ZnAs (zinc monoarsenide) (Pbca); PBE; lattice constant a: 5.751 Å; lattice constant b: 7.330 Å; lattice constant c: 7.645 Å [measured: a = 5.673, b = 7.275, c = 7.557 Å (300 K, diffraction, on the paper's own axes)]
Co₂HfSi₂ (I4/mmm); PBEsol; lattice constant a: 3.689 Å; lattice constant c: 9.534 Å; density: 9.024 g/cm³; mean distance to the nearest neighbour: 2.342 Å; shortest distance between two atoms: 2.215 Å
ordered W₀.₅Mo₀.₅SeTe (P3m1); PBE+D3(BJ); lattice constant a: 3.387 Å; lattice constant c: 13.21 Å
ordered CrSe₀.₅Te₀.₅ (P4mm); rev-vdW-DF2; lattice constant a: 3.552 Å; lattice constant c: 6.402 Å; density: 6.384 g/cm³; mean distance to the nearest neighbour: 2.473 Å; mean spacing of the layers: 6.402 Å
β-bismuth monoiodide (C2/m), Sn_Bi (3-fold site), 1 out of 12; r2SCAN+D3(BJ); lattice constant a: 14.76 Å; lattice constant b: 4.392 Å; lattice constant c: 10.74 Å; mean distance from the doped site to its 3 nearest neighbours: 2.971 Å; change in volume per atom: -0.593 %
rhombohedral iron(III) fluoride (R3̄c), Cl_F, 1 out of 24; r2SCAN (remark: not the ground state); lattice constant a: 5.100 Å; lattice constant c: 13.55 Å; mean distance from the doped site to its 2 nearest neighbours: 2.283 Å; change in volume per atom: 4.329 %
norsethite BaMgC₂O₆ (R3̄m); PBE; lattice constant a: 5.079 Å; lattice constant c: 16.87 Å; density: 3.723 g/cm³; mean distance to the nearest neighbour: 1.542 Å; shortest distance between two atoms: 1.296 Å [measured: a = 5.022, c = 16.752 Å (X-ray diffraction); BaMgC2O6 (norsethite, R32): density 3.838 g/cm³ (298 K, X-ray)]
MoFePt2Sn2 (R3m), Pb substituting for Pt (next to 3 Fe, 1 Mo and 4 Sn), 1 in 8; PBE; lattice constant a: 4.418 Å; lattice constant c: 22.18 Å; mean distance from the doped site to its 8 nearest neighbours: 2.997 Å; change in volume per atom: 4.619 %
ordered Mg₀.₂Zn₀.₈O (I4̄); PBEsol; lattice constant a: 7.196 Å; lattice constant c: 4.552 Å
KFeCl₄ (potassium tetrachloroferrate(III)) (P2₁/c); r2SCAN; lattice constant a: 7.306 Å; lattice constant b: 9.903 Å; lattice constant c: 12.14 Å
ordered Sc₀.₆Al₀.₄N (C2/m); r2SCAN; lattice constant a: 10.19 Å; lattice constant b: 3.080 Å; lattice constant c: 7.528 Å; density: 4.190 g/cm³; mean distance to the nearest neighbour: 2.098 Å; β of the conventional cell: 119.7 °
IrCuAl₄ (I422), Ga_Ir, 1 out of 4; PBE; lattice constant a: 6.150 Å; lattice constant c: 4.960 Å; mean distance from the doped site to its 10 nearest neighbours: 2.661 Å; change in volume per atom: 1.453 %
InVC₂ (R3m); PBEsol; lattice constant a: 3.405 Å; lattice constant c: 16.30 Å
HfTi2NbN4 (Pmm2); PBE; lattice constant a: 3.081 Å; lattice constant b: 4.390 Å; lattice constant c: 6.196 Å
MoCrSi₂ (P2₁); PBEsol; lattice constant a: 4.705 Å; lattice constant b: 4.717 Å; lattice constant c: 4.706 Å; density: 6.492 g/cm³; mean distance to the nearest neighbour: 2.362 Å; β of the conventional cell: 90.71 °
ordered Sr₀.₅Ca₀.₅F₂ (R3̄m), In_Ca, -1.5% biaxial strain in the (0001) plane (cubic {111}), 1 in 4 substituted; PBEsol; lattice constant a: 3.901 Å; mean distance from the doped site to its 8 nearest neighbours: 2.419 Å; change in volume per atom: 1.066 %
LuF₃ (lutetium fluoride) (P3̄m1); r2SCAN; lattice constant a: 3.872 Å; lattice constant c: 4.283 Å; density: 6.926 g/cm³; mean distance to the nearest neighbour: 2.213 Å; shortest distance between two atoms: 2.141 Å [measured: LuF3 (Pnma): density 8.3 g/cm³]
Cs₂ZnBr₄ (cesium tetrabromozincate) (Pnma), Te_Br (site 3 of 3), 1 out of 16; PBE; lattice constant a: 10.46 Å; lattice constant b: 7.883 Å; lattice constant c: 14.21 Å; mean distance from the doped site to its nearest neighbour: 2.587 Å; change in volume per atom: 1.223 %
PtSnS (P2₁3), I_S, 12.5% I substitution; PBEsol; lattice constant a: 6.182 Å; mean distance from the doped site to its 4 nearest neighbours: 2.705 Å; change in volume per atom: 3.515 %
FePd (iron palladium) (P6₃/mmc); PBEsol; lattice constant a: 2.673 Å; lattice constant c: 8.560 Å
Ge₂SbGaTe₅ (P3m1), Pb_Sb, 1 out of 4; rev-vdW-DF2; lattice constant a: 4.200 Å; lattice constant c: 16.79 Å; mean distance from the doped site to its 6 nearest neighbours: 3.176 Å; change in volume per atom: 0.397 %
LiAl₃ (I4/mmm); PBE; lattice constant a: 4.036 Å; lattice constant c: 8.039 Å; density: 2.229 g/cm³; mean distance to the nearest neighbour: 2.848 Å; shortest distance between two atoms: 2.848 Å
K₂PbSiTe₄ (C2/m), Al_Si, 25% Al substitution; PBE; lattice constant a: 16.80 Å; lattice constant b: 4.236 Å; lattice constant c: 7.885 Å; mean distance from the doped site to its 6 nearest neighbours: 2.869 Å; change in volume per atom: 0.098 %
W2MoS3Se3 (Cm); PBE+D3(BJ); lattice constant a: 12.60 Å; lattice constant b: 3.220 Å; lattice constant c: 9.709 Å; density: 7.886 g/cm³; mean distance to the nearest neighbour: 2.444 Å; β of the conventional cell: 121.6 °
ordered Ge₀.₂₅Si₀.₇₅ (P4̄m2); PBEsol; lattice constant a: 3.879 Å; lattice constant c: 5.484 Å
Zr₅Te₄ (I4/m); r2SCAN; lattice constant a: 10.86 Å; lattice constant c: 3.881 Å; density: 7.012 g/cm³; mean distance to the nearest neighbour: 2.953 Å; shortest distance between two atoms: 2.936 Å [measured: a = 10.766, c = 3.842 Å (293 K, diffraction)]
NaLaTi₂O₆ (sodium lanthanum titanate) (P4/mmm); PBEsol; lattice constant a: 3.849 Å; lattice constant c: 7.788 Å; density: 5.090 g/cm³; mean distance to the nearest neighbour: 2.075 Å; mean distance from Na to its 12 nearest neighbours: 2.799 Å
Hf2ZrSe6 (R-3); PBE+D3(BJ); lattice constant a: 6.449 Å; lattice constant c: 18.21 Å; density: 7.001 g/cm³; mean distance to the nearest neighbour: 2.671 Å; mean spacing of the layers: 6.071 Å
FeS, sheet; PBEsol; lattice constant a: 3.543 Å; mean distance to the nearest neighbour: 2.146 Å; height between the outermost atoms: 2.423 Å; mean distance from S to its 4 nearest neighbours: 2.146 Å
ordered Sb₂S₁.₅Te₁.₅, 2D slab; PBE; lattice constant a: 4.117 Å; lattice constant b: 7.117 Å; height between the outermost atoms: 7.200 Å
In, (001) film, about 13 Å thick; PBE; lattice constant a: 3.815 Å; mean distance to the nearest neighbour: 3.264 Å; height between the outermost atoms: 11.14 Å
NaV₃O₈ (sodium trivanadate) (P2₁/m); PBEsol; lattice constant a: 7.337 Å; lattice constant b: 3.564 Å; lattice constant c: 12.07 Å [measured: b = 3.61, c = 7.345 Å (powder X-ray diffraction, on the paper's own axes)]